DFT results

compound, symmetry, case, functional, remark, result, experiment
(112̄0) SnSi₃ surface, R3m, "slab thickness 8.1 Å, H-passivated", HSE06@PBE, -, electron affinity χ 3.25 eV, -
Sr₂Y₂CP₂, P6̄m2, "neutral vacancy on the yttrium sublattice (3-fold site), 28 atoms per supercell", DFT (PBEsol), -, density of states within about 0.4 eV of the Fermi energy 0.375 states/eV per atom, -
FeB-type HfSi, Pnma, -, RPBE, -, density of states within about 0.4 eV of the Fermi energy 0.295 states/eV per atom, -
TaWMo₂Se₈, Pmm2, "neutral tantalum-on-molybdenum antisite (site 2 of 2), 24 atoms per supercell", PBE+D3(BJ), -, mean outward displacement of first-shell atoms from the defect site 0.029 Å; maximum atomic displacement in the host lattice 0.032 Å, -
Al2SiO5, Cmcm, "neutral Al-on-Si antisite, 48-atom cell", DFT (PBEsol), -, mean outward displacement of first-shell atoms from the defect site 0.081 Å; maximum atomic displacement in the host lattice 0.131 Å, -
Pt2Si, P-62m, -, DFT (LDA), -, density of states within about 0.2 eV of the Fermi energy 0.203 states/eV per atom, -
(110) Hf₂CN surface, P4/mmm, 6.8 Å thick, rev-vdW-DF2, -, E_vac − E_F 3.15 eV, -
BaSeO₃, P2₁/m, -, DFT (PBEsol), -, minimum distance between any two atoms 1.719 Å, -
MgAl2N2, R-3m, "(11-20) surface, 4.5 Å film", PET-OMat-S (machine-learned potential), -, γ_surf 1.84 J/m^2, -
(110) chalcopyrite AgGaS₂ surface, I4̄2d, 10.0 Å thick, PBE0@PBE, -, computed energy band gap 3.56 eV, bulk AgGaS2 (I-42d): band gap 2.73 eV
GeHfSiN4, P21/m, -, hybrid DFT (HSE06), doubtful: it includes the strain energy of another functional's geometry, excess enthalpy over a mechanical mixture of P21/m GeSi₂N₄ and P21/m GeHf₂N₄ 62.2 meV atom⁻¹, -
(100) monoclinic Ga₂O₃ surface, -, 11.9 Å thick, DFT (LDA), -, electron affinity χ 5.23 eV, "electron affinity 4 eV (single crystal, (100) face, photoemission spectroscopy)"
NbReSi, P31m, "neutral rhenium-on-silicon antisite (6-fold site), 27 atoms per supercell", DFT (PBE), -, density of states within about 0.4 eV of the Fermi energy 0.578 states/eV per atom, -
Zr₃Ti₂Si₃, P6₃/mcm, "tungsten incorporated on the zirconium sublattice, 1 out of 12", DFT (PBE), -, substitution energy E_sub 1.49 eV, -
(001) Pt surface, -, 5.9 Å thick, DFT (PBEsol), -, E_vac − E_F 5.78 eV, Pt (Fm-3m): work function 5.65 eV (photoelectric effect and contact potential difference)
InGaTe₂, P6₃mc, "2D slab, 2 monolayers", PBE+D3(BJ), doubtful, electron affinity χ 4.06 eV, -
CsKBr₂, -, "(112̄0)-oriented film, ca. 7 Å thick, outermost cesium exchanged for thallium", DFT (r2SCAN), -, computed direct band gap 3.864 eV, -
Nb, Im-3m, "(001) surface, 9.9 Å film", DFT (PBE), -, density of states within about 0.2 eV of the Fermi energy 1.038 states/eV per atom, -
ZrTiO4, Pmn21, "(100) surface, 7.8 Å film", MACE-MPA-0+D3(BJ) (machine-learned potential), -, γ_surf 0.61 J/m^2, -
Co₂NiCu, I4/mmm, -, DFT (PBE), -, magnetization M 0.95 μ_B/atom, -
Si₃Ge₃N₈, Cc, "carbon incorporated on the nitrogen sublattice (site 4 of 8), 1 out of 16", PBEsol+D3, doubtful: it includes the strain energy of another functional's geometry, substitution energy E_sub 3.65 eV, -
SnSi7, P-43m, -, DFT (PBEsol), -, computed HOMO-LUMO energy gap ΔE_HL 0.094 eV, -
(101̄0) InAlS₃ surface, R3̄, 5.5 Å thick, HSE06@PBE, -, computed direct band gap 2.780 eV, -
InAl3Ga2N6, Cm, -, DFT (PBEsol), -, calculated density 5.034 g/cc; average nearest-neighbour interatomic distance 1.918 Å; length of lattice vector a 16.68 Å; b 3.193 Å; c lattice constant 5.194 Å; β (conventional cell) 90.16 deg, -
InGa₆YN₈, P4̄2m, "cobalt incorporated on the gallium sublattice (site 1 of 3), 1 out of 12", DFT (PBE), -, maximum local spin moment 2.539 μ_B, -
ZnCdSeTe, Cm, -, DFT (PBEsol), -, V/N 27.9 Å³ per atom, -
YSc₄AlIn₂N₈, Pm, -, DFT (PBE), doubtful: it includes the strain energy of another functional's geometry, excess enthalpy over a mechanical mixture of Pm YSc₄In₃N₈ and Pm YSc₄Al₃N₈ 11.88 meV atom⁻¹, -
SmCd, Pm3̄m, -, DFT (r2SCAN), -, magnetization M 2.97 μ_B/atom, "saturation moment per atom 0.025 μB (polycrystal, 77 K, magnetization)"
(112̄0) Ti₂AlC MAX phase surface, -, 7.7 Å thick, WC, -, E_vac − E_F 2.83 eV, -
(001) rock-salt TaC surface, Fm3̄m, 11.1 Å thick, revPBE, doubtful: it includes the strain energy of another functional's geometry, γ_surf 1.51 J/m^2, TaC (phase not stated): mean surface energy 1.29 J/m² (1373 K)
Al₃GaO₆, Cm, "hydrogen incorporated on the oxygen sublattice (site 3 of 6), 1 out of 24", DFT (r2SCAN), -, "length of lattice vector a 11.97 Å; b 2.981 Å; c lattice constant 5.714 Å; doped-site bond distance d_avg, averaged over the 4 nearest neighbours 2.159 Å; atomic volume change ΔΩ/Ω_0 2.146 %", -
Sb₄Se₃TeS₂, Cm, -, PET-MAD-S 1.6+D3(BJ) (machine-learned potential), -, heat of formation -0.27 eV/atom, -